ThNiSi (I41md): theory against experiment

Lattice constant c. Calculations give 13.95 Å with r2SCAN. Measurements give 14.09 Å (polycrystal).

Lattice constant a. Calculations give 4.085 Å with r2SCAN. In the lab it is 4.07 Å (polycrystal).